Calculated properties

compound & symmetry & system & theory & remark & result & experiment \\
\hline
KPtGa$_{2}$ & P$\bar{3}$m1 & - & r²SCAN+rVV10 & - & theoretical density 5.84 g cm⁻³; energy relative to competing phases 15 meV per atom; cohesive energy (E$_{coh}$) 3.74 eV atom⁻¹; Fermi-level density of states 0.47 per eV per atom & - \\
Cs2HfO3 & Cmcm & - & DFT-HSE06 & - & calculated bandgap energy 5.4 eV & - \\
Nb$_{4}$C$_{3}$Bi$_{2}$ & P$\bar{3}$m1 & - & DFT-r2SCAN & - & heat of formation -0.5 eV atom⁻¹ & - \\
BaSc$_{4}$Os$_{2}$SnGe & P4/nmm & - & DFT-r2SCAN & - & heat of formation -0.7 eV atom⁻¹ & - \\
PtSnO$_{4}$ & Pnma & - & DFT-HSE06 & - & calculated direct band gap 3.14 eV; calculated fundamental gap including spin–orbit effects 3.18 eV & - \\
CaCuSb & P6$_{3}$/mmc & - & DFT-r2SCAN & - & incompressibility 58 GPa & - \\
vacancy-ordered double perovskite cesium hafnium iodide & - & - & HSE06+D3 & - & total magnetic moment per atom 0.0 Bohr magnetons per atom & - \\
Sc$_{2}$Pt$_{2}$SnSb(103) surface & P$\bar{4}$m2 & - & DFT-r2SCAN & - & γ$_{surf}$ 1.5 J m⁻² & - \\
pyrochlore Pt$_{2}$In$_{2}$O$_{7}$(111) surface & - & - & DFT-r2SCAN & may be polar & γ$_{surf}$ 1.8 J m⁻² & - \\
Sc$_{2}$In$_{2}$Zr$_{2}$N$_{3}$ & P$\bar{3}$m1 & treated as non-magnetic & DFT-r2SCAN & - & theoretical density 6.48 g cm⁻³; cohesive energy (E$_{coh}$) 5.71 eV atom⁻¹; Fermi-level density of states 0.737 per eV per atom & - \\
Li$_{2}$Sr$_{4}$BiAsTe$_{2}$ & Pmmn & - & r²SCAN+rVV10 & - & shear modulus μ 27 GPa; tensile modulus 65 GPa & - \\
AgIn2AlSb2Te2 & P-4m2 & (001) surface & r²SCAN+rVV10 & - & E$_{vac}$ − E$_{VBM}$ 5.3 eV & - \\
KGd11BiCu3O24 & P1 & - & DFT-HSE06 & - & calculated bandgap energy 2.4 eV & - \\
CaYGe2 & C2/m & - & DFT-r2SCAN & - & heat of formation -0.8 eV atom⁻¹ & - \\
NaZr$_{2}$Ta$_{4}$Bi$_{2}$ & I4/mmm & - & DFT-r2SCAN & - & incompressibility 76 GPa & - \\
Cr$_{3}$C$_{2}$ (chrome carbide) & Fddd & - & DFT-r2SCAN & - & average volume per atom 10 Å³ per atom & Cr3C2 (Pnma): volume = 9.02 Å³/atom (diffraction) \\
SrMgCl$_{4}$ & I4$_{1}$/a & - & r²SCAN+rVV10 & - & average volume per atom 26 Å³ per atom & - \\
Cs2WO4 & Pnma & (013) surface & DFT-r2SCAN & - & γ$_{surf}$ 0.2 J m⁻² & - \\
Ge5TeSe4 & C2/m & - & a learned potential, harmonic, on a structure that the potential relaxed and DFT didn't & - & frequency of the softest zone-centre optic mode with a machine-learning interatomic potential (negative when imaginary) -104 1/cm; MLIP highest zone-center phonon frequency without the non-analytical correction 167 1/cm; lowest vibrational wavenumber among modes that double the unit cell (machine-learned force field, negative when imaginary) -53 1/cm; largest imaginary phonon frequency from a machine-learning potential (given as negative, 0 if none) -104 1/cm; highest phonon frequency from a machine-learned interatomic potential 198 1/cm & - \\
CuInHfS4 & Imma & - & DFT-HSE06 & - & calculated direct band gap 1.26 eV & - \\
TaCoB3 & Cmcm & - & DFT-r2SCAN & - & heat of formation -0.5 eV atom⁻¹ & - \\
Zr$_{3}$O & P321 & - & DFT-r2SCAN & - & shear modulus μ 64 GPa; tensile modulus 166 GPa & - \\
CaGd$_{2}$Al$_{4}$SiO$_{12}$(101) surface & I4$_{1}$/acd & - & DFT-r2SCAN & - & γ$_{surf}$ 1.8 J m⁻² & - \\
LaCr$_{4}$C$_{4}$ & I4/m & - & DFT-r2SCAN & - & average volume per atom 12 Å³ per atom & - \\